orthorhombic SnO (stannous oxide) (space group Pmn2_1), biaxially strained by +1% in the (010) plane, cell otherwise fixed / PBE+D3(BJ) (remark: without LO-TO splitting) / highest-frequency Γ mode without LO–TO splitting 467 cm^-1
orthorhombic CdZn2O3 (space group Imm2), -0.75% (001) biaxial strain / PBEsol / strain energy 0.360 meV per atom / direction-averaged in-plane stress σ_ip (positive for tension) -0.588 GPa
orthorhombic Pt4Ni2Ge3 (space group Amm2) / PET-OMat-S (machine-learned potential) / min. optical phonon freq. at Γ (imag. as negative) 58.43 cm^-1
tetragonal RbLiPb2Cl6 (space group P4/mmm), lattice fixed to that of CsLiPb2Cl6 / PBE / theoretical E_gap 2.19 eV
As2SeS2, sheet, biaxial in-plane strain ε = +2% / BLYP (remark: doubtful) / hole effective mass (harmonic mean over directions) 1.508 m₀
cubic MnFeNi6 (space group Fm-3m), biaxially strained by -2.25% in the (001) plane, cell otherwise fixed / PBEsol / magnetization M 1.18 μB per atom
rock-salt sodium bromide (space group Fm-3m) / r2SCAN / theoretical E_g (direct) 5.044 eV [observed: band gap = 7.4 eV]
NbSe2 (niobium diselenide), sheet / PBE / density of states within about 0.2 eV of the Fermi energy 0.906 states/eV per atom
monoclinic Pt3NiGe2Si2 (space group Pm) / PBE / V/N 15.4 Å3/atom
body-centered cubic cobalt / LDA (remark: doubtful: the cell is unstable against strain in DFT) / elastic stiffness coefficient c11 201.7 GPa / elastic stiffness coefficient c12 288.6 GPa / elastic stiffness coefficient c44 162.3 GPa
trigonal InBN2 (space group P3m1) / PBEsol / D_calc 6.142 g/cc / mean nearest-neighbour (NN) spacing 1.702 angstrom / a-axis lattice constant 3.040 angstrom / c-axis length 5.189 angstrom / mean In-site bond distance (CN = 4) 2.077 angstrom
rock-salt tin monoselenide (space group Fm-3m) / PBEsol / G_H 29.61 GPa / isotropic Young's modulus in the Voigt–Reuss–Hill (VRH) scheme 75.39 GPa / elastic stiffness coefficient c11 144.6 GPa / elastic stiffness coefficient c12 10.70 GPa / elastic stiffness coefficient c44 15.91 GPa / isotropic Poisson ratio (VRH) 0.273 [observed: SnSe (α, Pnma): shear modulus = 16 GPa, Young's modulus = 39 GPa, Poisson's ratio = 0.22]
tetragonal Sr2TiNbO6 (space group P4/mmm), -2.4% (110) biaxial strain / r2SCAN+rVV10 / density of states within about 0.2 eV of the Fermi energy 0.186 states/eV per atom
CdSn3O4, sheet, uniaxially strained in-plane by -1%, normal to a shortest lattice vector / HSE06@PBE (remark: doubtful) / E_vac − E_CBM 2.53 eV
cubic Mo (molybdenum) (space group Im-3m), under 6 GPa / CHGNet 0.3.0 (machine-learned potential) / V/N 15.6 Å3/atom [observed: Mo (Im-3m) at ambient pressure: volume = 15.59 Å³/atom (diffraction)]
wurtzite cadmium(II) oxide / PBE / formation energy from the elements -1.01 eV per atom [observed: CdO (monteponite, Fm-3m): formation enthalpy = -61.7 kcal/mol (298 K)]